According to BLYP, cubic double perovskite barium yttrium tantalate (remark: of the electrons alone, at long wavelengths) has a refraction index of 2.11 and an optical anisotropy Δn of 0.000.
According to DFT (LDA), kyawthuite (bismuth antimonate) (remark: of the electrons alone, at long wavelengths) has a refraction index of 2.36 and an optical anisotropy Δn of 0.110.
Measurements on ZrSiO4 (I41/amd) find a refractive index of 1.925 (zircon, at 589 nm) and a size of the birefringence of 0.055 (zircon, at 589 nm). At the BLYP level, ZrSiO4 in I41/amd (remark: of the electrons alone, at long wavelengths) shows a refraction index of 2.03 and an optical anisotropy Δn of 0.0625.
According to DFT-HSE06, nickel orthoborate kotoite (geometry: r2SCAN-rVV10) (remark: on the structure from r²SCAN+rVV10, of the electrons alone, at long wavelengths) has a refraction index of 1.90 and an optical anisotropy Δn of 0.0573.
Experiment gives CsI (Pm-3m) a refractive index of 1.74 (mid-IR optics). According to RPBE, CsCl-type cesium iodide (remark: of the electrons alone, at long wavelengths) has a refraction index of 1.70 and an optical anisotropy Δn of 0.000.
At the r2SCAN0 level, orthorhombic BiMg2O6V in Pnma (remark: of the electrons alone, at long wavelengths) shows a refraction index of 1.86 and an optical anisotropy Δn of 0.128.
When BAs (F-43m) is measured, the refractive index is 3.04 (zincblende, at 908 nm). According to DFT-HSE06, c-boron arsenide (remark: of the electrons alone, at long wavelengths) has a refraction index of 2.98 and an optical anisotropy Δn of 0.000.
Experimentally, Cr2O3 (R-3c) has a refractive index of 2.5 (at 589.3 nm, 293 K). According to r2SCAN+U with independent particles and r2SCAN+U's gap, at long wavelengths, Cr2O3 in R-3c (on the r2SCAN+U structure) has a refraction index of 2.44 and an optical anisotropy Δn of 0.0409.
When TlCl (Pm-3m) is measured, the refractive index is 2.247 (at 589 nm). At the DFT-r2SCAN level, B2 thallium chloride (geometry: r2SCAN-rVV10) (remark: of the electrons alone, at long wavelengths) shows a refraction index of 2.26 and an optical anisotropy Δn of 0.000.
At the DFT-HSE06 level, cubic Ba4NaO12Sb3 in Im-3m (remark: of the electrons alone, at long wavelengths) shows a refraction index of 1.95 and an optical anisotropy Δn of 0.000.
At the revPBE+D3 level, TmFeO3 in Pnma (remark: of the electrons alone, at long wavelengths) shows a refraction index of 3.40 and an optical anisotropy Δn of 0.233.
At the B3LYP level, stibnite-type bismuth sulfide (remark: of the electrons alone, at long wavelengths) shows a refraction index of 2.86 and an optical anisotropy Δn of 0.862.
When PrScO3 (Pnma) is measured, the refractive index is 2.2 (film, ellipsometry at 400 nm). According to r2SCAN0, PrScO3 in Pnma (remark: of the electrons alone, at long wavelengths) has a refraction index of 2.02 and an optical anisotropy Δn of 0.0422.
In experiments on TeO2 (P41212), the refractive index is 2.26 (at 633 nm) and the size of the birefringence is 0.16 (paratellurite, single crystal, at 589 nm). According to HSEsol, alpha-TeO2 in P41212 (remark: of the electrons alone, at long wavelengths) has a refraction index of 2.20 and an optical anisotropy Δn of 0.130.
According to r2SCAN with independent particles and HSE06's gap, at long wavelengths, cubic double perovskite barium zinc tungstate (based on the r2SCAN crystal structure) has a refraction index of 2.13 and an optical anisotropy Δn of 0.000.
Experimentally, KNO3 (Pnma) has a refractive index of 1.335 (at 589 nm, lower of two listed indices) and a size of the birefringence of 0.172 (niter, single crystal, at 589 nm). At the B3LYP level, α-potassium nitrate in Pnma (remark: of the electrons alone, at long wavelengths) shows a refraction index of 1.41 and an optical anisotropy Δn of 0.151.